Benchmark for W2B (I4/mcm)

### Density
| source | value | notes |
|---|---|---|
| LDA | 17.63 g/cm³ | calculated |
| r2SCAN+rVV10 | 17.19 g/cm³ | calculated |
| GGA-PBE | 16.86 g/cm³ | calculated |
| GGA-PBEsol | 17.27 g/cm³ | calculated |
| r²SCAN | 17.09 g/cm³ | calculated |
| experiment | 17.09 g/cm³ | tetragonal, theoretical (X-ray) density |
| experiment | 17.13 g/cm³ | X-ray density |

### Band gap
| source | value | notes |
|---|---|---|
| GGA-PBE | 0.00 eV | calculated |
| rMGGAC | 0.00 eV | calculated |
| GGA-PBEsol | 0.00 eV | calculated |
| LDA | 0.00 eV | calculated |
| r2SCAN+rVV10 | 0.00 eV | calculated |
| SCAN+rVV10 | 0.00 eV | calculated |
| TM | 0.00 eV | calculated |
| AM05 | 0.00 eV | calculated |
| HISS+SOC | 0.00 eV | calculated |
| HSE | 0.00 eV | calculated |
| PW91 | 0.00 eV | calculated |
| r2SCAN-L | 0.00 eV | calculated |
| revTPSS | 0.00 eV | calculated |
| r²SCAN | 0.00 eV | calculated |
| experiment | 0 eV | a metal, no gap |

### Formation energy
| source | value | notes |
|---|---|---|
| GGA-PBEsol | -0.302 eV/atom | calculated |
| LDA | -0.302 eV/atom | calculated |
| GGA-PBE | -0.264 eV/atom | calculated |
| TM | -0.317 eV/atom | calculated |
| HSE | -0.269 eV/atom | calculated |
| r2SCAN+SOC | -0.26 eV/atom | calculated |
| r²SCAN | -0.266 eV/atom | calculated |
| SevenNet-l3i5 (machine-learned potential) | -0.3 eV/atom | calculated |
| RPA@r2SCAN | -0.269 eV/atom | calculated |
| SevenNet-0 (machine-learned potential) | -0.395 eV/atom | calculated |
| r2SCAN+rVV10 | -0.275 eV/atom | calculated |
| optB88-vdW | -0.231 eV/atom | calculated |
| PET-OMat-S (machine-learned potential) | -0.248 eV/atom | calculated |
| PET-OMAD-S (machine-learned potential) | -0.3 eV/atom | calculated |
| experiment | -66.9 kJ/mol, or -0.231 eV/atom | formation enthalpy, tetragonal, 298 K |
| experiment | -65.3 kJ/mol, or -0.226 eV/atom | formation enthalpy, tetragonal C16 CuAl2-type, 298 K |
| experiment | -87 kJ/mol, or -0.301 eV/atom | formation enthalpy, single crystal |

### Lattice constant a
| source | value | notes |
|---|---|---|
| GGA-PBEsol | 5.538 Å | calculated |
| r²SCAN | 5.562 Å | calculated |
| GGA-PBE | 5.581 Å | calculated |
| LDA | 5.497 Å | calculated |
| experiment | 5.568 Å | C16 |
| experiment | 5.564 Å | tetragonal |
| experiment | 5.567 Å | CuAl2 type, X-ray powder diffraction |